Calculated properties

compound; theory; mean atomic volume [Å3/atom]; expt.
zircon-type BTaO4; DFT-PBEsol; 9; volume = 8.82 Å³/atom (diffraction)